Simulation summary

| Formula | Symmetry | System | measured | Functional | Remark | Result |
|---|---|---|---|---|---|---|
| MgVO3 | R-3 | spins ferromagnetic | MgVO3 (Cmmm): volume 13.88 Å³/atom (diffraction) | DFT-HSE06 | - | volume 10 Å³ per atom |
| YPd2In3 | P6/mmm | - | - | r²SCAN+D3(BJ) | - | formation energy -0.6 eV per atom |
| C17H10N5O8Se4 | P-1 | - | - | r²SCAN+D3(BJ) | - | lowest optical phonon at the zone centre (negative if imaginary) 22.39 cm⁻¹ |
| PdNiGe2 | P21/m | at 6 GPa | - | DFT-r2SCAN | - | volume 14 Å³ per atom |
| Y2Pd2In | P4/mbm | - | - | CHGNet 0.3.0 (machine-learned potential) | - | bulk modulus 71 GPa |
| Ag2ZnAsSeS3 | P1 | - | - | MGGAC | - | density of states within about 0.4 eV of the Fermi level 0.290 states/eV per atom |
| Hg4Se3S | P-43m | - | - | DFT-PBEsol | - | volume 28 Å³ per atom |
| Sc2GeSe4 | P1 | P1 order with 50% unlike pairs | - | DFT-HSE06 | - | energy relative to the C2/m order 1.118 meV/atom |
| RhTi4Al5 | P4/mmm | - | - | DFT-HSE06 | - | bulk modulus 132 GPa |
| rhombohedral potassium niobium oxide | R3m | - | KNbO3 (P4mm): volume 12.98 Å³/atom (diffraction) | mBEEF | - | volume 13 Å³ per atom |
| BaPdRhGe2 | F222 | F222 order | - | DFT-PBEsol | - | density of states within about 0.4 eV of the Fermi level 0.587 states/eV per atom; energy relative to the I-4m2 order -9.258 meV/atom |
| TiW | Cmmm | - | - | r²SCAN-L | doubtful: it includes the strain energy of another functional's geometry | energy relative to the Fd-3m order 20.86 meV/atom |